DD-RSH-CAM predicts that NaNbO6W (P-421m, tetragonal) ((001) plane strained biaxially by +0.5%) has a calculated band gap of 4.95 eV. PET-MAD-S 1.6+D3(BJ) (machine-learned potential) gives C10H4Br4N2 (Cc, monoclinic) (P = 6 GPa) (remark: without LO-TO splitting) a highest zone-center phonon of 3292 cm⁻¹. r2SCAN meta-GGA predicts that HfMnIr (Imma) has a density of states within about 0.2 eV of the Fermi level of 0.765 states/eV per atom and a largest spin moment on one atom of 2.942 μB. Experimentally, unstrained CdSe (cadmoselite, wurtzite type, P63mc) has a density of 5.66 g/cm³ (X-ray density). HSE06 hybrid DFT gives cadmium selenide (P42/mnm, tetragonal) ((100) plane strained biaxially by +1.5%) a lattice constant c of 4.434 Å, a density of 5.184 g/cm³, a mean distance to the nearest neighbour of 2.648 Å, a shortest distance from Cd to its first shell of neighbours of 2.648 Å, a longest distance from Cd to its first shell of neighbours of 2.715 Å and a strain normal to the (100) plane of -2.540 %. DFT (PBEsol) predicts that Zr2V4TaMoGe4 (I4mm) has a formation energy of -0.52 eV per atom. DFT (PBEsol) predicts that ordered Ba0.5Sr0.5Co2P4 (P4/mmm, tetragonal) ((001) plane strained biaxially by +2%) has a calculated band gap of 0.00 eV. r²SCAN+D3(BJ) predicts that ordered HfSe1.8Te0.2 (P3m1, trigonal) ((0001) plane strained biaxially by -2%) has a volume of 24.8 Å³ per atom. r²SCAN+D3(BJ) gives ordered In0.75Ga0.25S (Cm, monoclinic) ((100) plane strained biaxially by +1%) a longest distance from In to its first shell of neighbours of 2.771 Å and a strain normal to the (100) plane of -0.669 %. MVS predicts that Au2CuSb (P4/mmm, tetragonal) has a density of states within about 0.2 eV of the Fermi level of 0.306 states/eV per atom and a mean Fermi velocity of 8.701 10⁵ m/s. HSE06 hybrid DFT predicts that Ti2V3Mo (R-3m) has an elastic constant C33 of 330.9 GPa, an elastic constant C44 of 43.22 GPa, a Poisson's ratio (Hill average) of 0.381, a longitudinal speed of sound in a polycrystal of 6.230 km/s, a transverse speed of sound in a polycrystal of 2.735 km/s and an elastic Debye temperature of 372.8 K. MVS predicts that CoCu (P-3m1) (at 15 GPa) has a magnetic moment of 0.87 μB per atom. HSE06+D3 gives ordered Sc2Se1.5Te1.5 (R-3m, rhombohedral) ((0001) plane strained biaxially by +1.5%) a volume of 27.9 Å³ per atom. OFR2 predicts that Co4NiS8V (R3m, rhombohedral) has a magnetic moment of 0.19 μB per atom. HSE06+D3 gives C4H4O2 (P-1, triclinic) (P = 4 GPa) a calculated band gap of 4.98 eV. PET-MAD-S 1.6 (machine-learned potential) gives Ge2Ir2Mg (Pmmn, orthorhombic) a shear modulus (Hill average) of 42.63 GPa, a Young's modulus (Hill average) of 115.6 GPa, a Poisson's ratio (Hill average) of 0.356, a longitudinal speed of sound in a polycrystal of 4.116 km/s, a transverse speed of sound in a polycrystal of 1.947 km/s and an elastic Debye temperature of 256.9 K. DD-RSH-CAM predicts that Na2SnCl4 (Cmmm) has a calculated smallest direct gap of 5.257 eV. r2SCAN meta-GGA gives BeRbSb (P63/mmc, hexagonal) a formation energy of -0.33 eV per atom. PET-OMat-S (machine-learned potential) gives LiMgPdSn (P-42m, tetragonal) a formation energy of -0.54 eV per atom. r2SCAN meta-GGA predicts that TiNiSi2 (Pmn21) has a volume of 12.8 Å³ per atom. MACE-MPA-0 (machine-learned potential) predicts that Cu2O4PdPt (P2/m, monoclinic) has a lowest optical phonon at the zone centre (negative if imaginary) of 55.43 cm⁻¹. SevenNet-l3i5 (machine-learned potential) predicts that HfNiRuSi2 (Cccm, orthorhombic) has a shear modulus (Hill average) of 44.04 GPa, a Young's modulus (Hill average) of 122.0 GPa, a Poisson's ratio (Hill average) of 0.386, a longitudinal speed of sound in a polycrystal of 5.154 km/s, a transverse speed of sound in a polycrystal of 2.224 km/s and an elastic Debye temperature of 305.3 K. As measured, In0.4Ga0.6N (alloy, P63mc) has a band gap of 2.05 eV (film, optical transmission). HSE06 hybrid DFT predicts that ordered In0.4Ga0.6N (Cm, monoclinic) has a calculated smallest direct gap of 1.665 eV. Measurements on GeSe (orthorhombic alpha-GeSe, Pnma) find a = 10.833, b = 3.836, c = 4.395 Å (single crystal, 250.7 K, Pnma setting, single-crystal XRD, on the paper's own axes). Measurements on unstrained GeSe (Pnma) find a density of 5.6 g/cm³. r²SCAN+rVV10 gives α-germanium monoselenide ((001) plane strained biaxially by -1.5%) a lattice constant a of 10.84 Å, a lattice constant b of 3.748 Å, a lattice constant c of 4.619 Å, a density of 5.365 g/cm³, a mean distance to the nearest neighbour of 2.549 Å and a shortest distance from Se to its first shell of neighbours of 2.549 Å. HISS+SOC predicts that Al3Cu5Pt4 (P3m1, trigonal) has a calculated band gap of 0.00 eV.